Calculated properties

Ba2PCl(11-20) slab (R-3m, rhombohedral), 11.4 Å slab; LDA; CBM depth below vacuum 2.56 eV
LiCdO2 (R-3m), (11-20) surface, 4.8 Å film; PBEsol; electronic DOS in a window of about ±0.2 eV centered on the Fermi energy 0.845 states/eV per atom
ThAl2 (P6/mmm), neutral Th interstitial, 36-atom cell; PBEsol; electronic DOS in a window of about ±0.4 eV centered on the Fermi energy 0.618 states/eV per atom
ZnGeN2 (R3m), (11-20) surface, 6.4 Å film; vdW-DF2; calculated E_gap 0.70 eV; vs measured: bulk ZnGeN2 (Pna21): band gap 3.4 eV (photoluminescence)
Sn4P4I3Br (Cm); rev-vdW-DF2; hole effective mass m_h* harmonically averaged over directions 0.616 m_0
VSnS4 (P2/m), sheet, 1 layer; PBE+D3(BJ) (remark: doubtful: the cell's symmetry or starting geometry may have kept it from a lower structure); electronic DOS in a window of about ±0.2 eV centered on the Fermi energy 0.444 states/eV per atom; degree of spin polarisation around E_F 70.68 %
GeSb(001) slab (Fm-3m, cubic), 8.6 Å slab; optB88-vdW; electronic DOS in a window of about ±0.2 eV centered on the Fermi energy 0.512 states/eV per atom
Nb6AlSb (Pm-3, cubic), point defect Pb_Al, 25% Pb doping; PBEsol (remark: doubtful); electronic DOS in a window of about ±0.4 eV centered on the Fermi energy 0.979 states/eV per atom
tetragonal rutile SnO2(100) slab, 7.2 Å slab; RPBE+D3; surface energy σ 1.23 J m-2
wurtzite InN, neutral point defect In_i, supercell of 36 atoms, under indium-rich conditions; PET-OMat-S+D3(BJ) (machine-learned potential); defect formation energy 5.54 eV
TiOBr (Pmmn, orthorhombic); r2SCAN+rVV10; lattice constant a 3.363 Å; b-axis lattice constant 4.005 Å; lattice parameter c 7.958 Å; vs measured: a = 3.487, b = 3.787, c = 8.529 Å (diffraction, on the paper's own axes)
Mg2Sn3O8 (P6_3mc, hexagonal), neutral point defect V_O (next to 3 Sn), 26-atom cell, chemical potentials of the pure elements; PBE; defect formation energy 3.77 eV
PtSeTe(11-20) slab (P3m1, trigonal), 3.9 Å slab; PBE; CBM depth below vacuum 4.19 eV
Rb2NiF6(110) slab (Fm-3m, cubic), 8.9 Å slab; PBEsol; CBM depth below vacuum 6.33 eV
Si3GeSn2 (I-4m2, tetragonal); PBEsol; shear modulus (VRH average) 42.57 GPa; aggregate Young's modulus Y (VRH) 105.3 GPa; stiffness matrix element C11 129.1 GPa; stiffness matrix element C12 23.68 GPa; stiffness matrix element C13 46.27 GPa
TaNbAsP (Imm2), (010) surface, 6.8 Å film; PBEsol; mean NN distance 2.500 Å; distance between the top and bottom atomic planes of the slab 5.583 Å; shortest interatomic contact 2.456 Å
VN (P6_3/mmc, hexagonal), point defect Al_V, substituted fraction x = 1/18; PBEsol (remark: doubtful: it includes the strain energy of another functional's geometry); substitution energy E_sub 1.29 eV
Cd2HgSeTe2(010) slab (Imm2, orthorhombic), 9.2 Å slab; PBEsol+D3(BJ) (remark: doubtful: it includes the strain energy of another functional's geometry); surface energy σ 0.42 J m-2
GaAlSbAs (Cm, monoclinic); PW91 (remark: doubtful); electron effective mass 0.04 m_0
IrCoGeSi(100) slab (P2_1, monoclinic), 4.6 Å slab; PBEsol (remark: doubtful: the gap is so narrow that the bands may be crossed or inverted); calculated E_g (direct) 0.070 eV
Sn2S3Se (Cm), sheet, 2 layers; rev-vdW-DF2 (remark: doubtful); electron effective mass 0.38 m_0
TiPtSi (I-4m2, tetragonal), neutral point defect V_Si, biaxially strained by -0.8% in the (001) plane (ordered-cell indices), supercell of 24 atoms, chemical potentials of the pure elements; LDA (remark: doubtful: it includes the strain energy of another functional's geometry); defect formation energy 4.28 eV
HfSiS (P4/nmm); PET-OMat-S (machine-learned potential); ΔE_f -1.15 eV atom⁻¹
orthorhombic TiNiSi(010) slab, 3.6 Å slab; LDA; electronic DOS in a window of about ±0.2 eV centered on the Fermi energy 0.895 states/eV per atom
Ni2SeS (P-6m2), (11-20) surface, 5.4 Å film; PBE; workfunction 5.01 eV
SbP (Aem2), sheet, 3 layers; PBE+D3(BJ) (remark: doubtful); workfunction 3.75 eV
ordered Sn0.75Ge0.25O (I4mm, tetragonal), 2D form, 2L; TPSS; CBM depth below vacuum 3.31 eV
NiAs-type NiSb(11-20) slab, 7.8 Å slab; r2SCAN; mean NN distance 2.513 Å; distance between the top and bottom atomic planes of the slab 5.997 Å; shortest interatomic contact 2.469 Å
MnBiSbTe4 (R3m, rhombohedral), 2D form, 1-layer slab; r2SCAN; highest spin moment of any atom 4.319 Bohr magnetons
Al4HfZrC5 (R3m, rhombohedral), neutral point defect V_C (site 1 of 5), 33 atoms/cell; r2SCAN; avg. 1NN radial relaxation around the defect (+ outward, − inward) 0.146 Å; largest displacement of a host atom 0.178 Å
InGa2PAs2 (Cm, monoclinic); PBEsol; electron effective mass 0.03 m_0
Hf2ZrSnO8 (I-42m, tetragonal); r2SCAN (remark: doubtful: it includes the strain energy of another functional's geometry); ΔE_f -3.25 eV atom⁻¹